{"formula": "anti-CdI2-type dititanium oxide", "sg": "P-3m1", "xc": "GGA-PBE", "unit-cell parameter a [angstrom]": 2.980, "unit-cell parameter c [angstrom]": 4.808, "D_calc [g cm⁻³]": 5.018, "average nearest-neighbor distance [angstrom]": 2.145, "shortest nearest-neighbor distance [angstrom]": 2.145, "experiment": "a = 2.96 Å (anti-CdI2 type, 298 K), density 5 g/cm³ (hexagonal, X-ray density)"}
{"formula": "Al", "case": "(001) film, about 10 Å thick, with Ni for the outermost Al", "xc": "GGA-PBEsol", "remark": "doubtful", "density of states within about 0.2 eV of the Fermi energy [states/eV per atom]": 0.497}
{"formula": "platinum nickel germanide PtNiGe2", "sg": "Pmn21", "case": "(010) surface plane, 16.7 Å film", "xc": "r2SCAN meta-GGA", "calculated electronic band gap [eV]": 0.00}
{"formula": "ordered Ge0.25Sn0.75O2", "sg": "Immm", "xc": "GGA-PBE", "formation energy [eV/atom]": -1.60}
{"formula": "C1 Ge3 Pb1 Si2 Sn1", "sg": "Pm", "xc": "GGA-PBEsol", "formation energy [eV/atom]": 0.38}
{"formula": "Au-Cu-Sn compound Au3Cu5Sn8", "sg": "P2/m", "case": "Pb_Sn center (site 3 of 4), 1 in 16", "xc": "GGA-PBEsol", "ΔE_sub [eV]": 0.43}
{"formula": "Ge1 S1 Se1", "sg": "P3m1", "case": "nanosheet, 3 layers", "xc": "PBE+D3(BJ)", "remark": "doubtful", "vacuum work function [eV]": 5.48}
{"formula": "15R-SiC", "sg": "R3m", "case": "neutral Si-on-C antisite (site 5 of 5), 40-atom cell", "xc": "GGA-PBE", "mean radial shift ⟨Δr⟩ of the defect's first neighbours (negative if inward) [angstrom]": 0.220, "maximum atomic displacement in the host lattice [angstrom]": 0.319}
{"formula": "δ-titanium mononitride", "case": "(110) surface plane, 9.0 Å film", "xc": "GGA-PBEsol", "vacuum work function [eV]": 3.15, "experiment": "TiN (Fm-3m): work function 4.7 eV"}
{"formula": "Ge5Si", "sg": "P3m1", "xc": "r2SCAN+rVV10", "remark": "doubtful: it includes the strain energy of another functional's geometry", "formation energy [eV/atom]": 0.02}
{"formula": "ordered CuIn0.5Ga0.5O2", "sg": "P-3m1", "case": "(11-20) surface plane, 4.7 Å film", "xc": "DFT-LDA", "VBM depth below vacuum [eV]": 5.04}
{"formula": "KTaO3", "sg": "Pm-3m", "case": "Ba substituting for K, 14.3% Ba", "xc": "GGA-PBE", "calculated maximum bandgap in the neighbourhood of the Fermi energy [eV]": 2.213, "calculated energy gap between occupied and unoccupied states [eV]": 0.000, "experiment": "undoped KTaO3 (Pm-3m): band gap 3.5 eV (powder, diffuse reflectance)"}
{"formula": "AIS", "sg": "Fdd2", "case": "under -1% of biaxial strain in the (110) plane", "xc": "PBE0@PBE", "calculated maximum bandgap in the neighbourhood of the Fermi energy [eV]": 2.067, "calculated energy gap between occupied and unoccupied states [eV]": 2.067, "experiment": "unstrained AgInS2 (I-42d): band gap 1.87 eV (300 K)"}
{"formula": "L12 Ag3Au", "xc": "WC", "mean atomic volume [A^3/atom]": 16.9}
{"formula": "fluorite-type titanium dihydride", "xc": "GGA-PBEsol", "density of states within about 0.2 eV of the Fermi energy [states/eV per atom]": 0.580, "average vF [10⁵ m/s]": 1.916}
{"formula": "HfTiO4", "sg": "I-4m2", "case": "(100) surface, 7.8 Å film", "xc": "PET-OMat-S (machine-learned potential)", "surface energy per unit area [J/m2]": 0.67}
{"formula": "Ba4 Cl3 F4 I1", "sg": "I4mm", "xc": "SevenNet-l3i5 (machine-learned potential)", "formation energy [eV/atom]": -3.21}
{"formula": "tantalum tin selenide TaSnSe4", "sg": "P2/m", "xc": "r2SCAN+rVV10", "density of states within about 0.4 eV of the Fermi energy [states/eV per atom]": 0.321}
{"formula": "trirutile magnesium antimonate", "case": "N_O center (site 1 of 2), 1 in 24", "xc": "r2SCAN meta-GGA", "remark": "doubtful", "calculated maximum bandgap in the neighbourhood of the Fermi energy [eV]": 1.919, "calculated energy gap between occupied and unoccupied states [eV]": 1.919, "experiment": "undoped MgSb2O6 (P42/mnm): optical gap 4.3 eV (powder, optical)"}
{"formula": "AuBiAsBr", "sg": "R3m", "case": "sheet, 2 layers", "xc": "PBE+D3(BJ)", "average nearest-neighbor distance [angstrom]": 2.804, "vertical distance between the top and bottom atoms [angstrom]": 10.74, "average interlayer spacing [angstrom]": 6.719}
{"formula": "tantalum tungsten nitride TaWN2", "sg": "Cm", "case": "(010) surface plane, 4.5 Å film", "xc": "r2SCAN meta-GGA", "density of states within about 0.2 eV of the Fermi energy [states/eV per atom]": 0.232}
{"formula": "ordered Sc0.4In0.2Ga0.4N", "sg": "Imm2", "xc": "SevenNet-0 (machine-learned potential)", "mean atomic volume [A^3/atom]": 11.2}
{"formula": "magnesium zinc oxide MgZn5O6", "sg": "R3", "case": "V_Zn (q = 0) center (site 1 of 3), 24-atom cell, from the pure elements", "xc": "GGA-PBE", "energy of formation [eV]": 5.38}
{"formula": "silicon dioxide", "sg": "P21", "xc": "PBE0@PBE", "calculated lowest direct bandgap [eV]": 8.059, "experiment": "SiO2 (P42/mnm): optical gap 8.75 eV (single crystal, 290 K, optical absorption threshold)"}
{"formula": "C1 Hg1 O1 Sn1", "sg": "R3m", "case": "(11-20) surface plane, 14.5 Å film", "xc": "r2SCANh", "electron affinity (EA) [eV]": 4.92}
{"formula": "ordered CdSe0.5Te0.5", "sg": "R3m", "case": "V_Cd (q = 0) center (next to 1 Se and 3 Te), 32-atom cell, from the pure elements", "xc": "GGA-PBE", "energy of formation [eV]": 2.45}
{"formula": "orthorhombic lanthanum scandate", "case": "(001) surface plane, 8.5 Å film", "xc": "GGA-PBEsol", "average nearest-neighbor distance [angstrom]": 2.108, "film thickness t from the outermost nuclear positions [angstrom]": 7.305, "shortest nearest-neighbor distance [angstrom]": 1.975}
{"formula": "barium calcium tungstate", "sg": "I4/m", "case": "V_Ba (q = 0) center, 30-atom cell", "xc": "DFT-LDA", "mean radial shift ⟨Δr⟩ of the defect's first neighbours (negative if inward) [angstrom]": 0.087, "maximum atomic displacement in the host lattice [angstrom]": 0.294}
{"formula": "ordered NiPtGe0.5Si1.5", "sg": "Pm", "xc": "optB88-vdW", "remark": "doubtful: it includes the strain energy of another functional's geometry", "enthalpy of mixing ΔH_mix from the Pm end members Ni4GeSi3 and Pt4GeSi3 [meV per atom]": 6.870}
{"formula": "In2GaN3", "sg": "P3m1", "xc": "HSE06 hybrid DFT", "calculated maximum bandgap in the neighbourhood of the Fermi energy [eV]": 1.036, "calculated energy gap between occupied and unoccupied states [eV]": 1.036}
{"formula": "Nb2W2S5Se3", "sg": "Pm", "xc": "r2SCAN+D3(BJ)", "average nearest-neighbor distance around Se (CN = 3) [angstrom]": 2.567}
{"formula": "ilmenite-type sodium niobium oxide", "sg": "R-3", "case": "(10-11) surface plane, 17.9 Å film", "xc": "MACE-MPA-0 (machine-learned potential)", "surface energy per unit area [J/m2]": 0.61}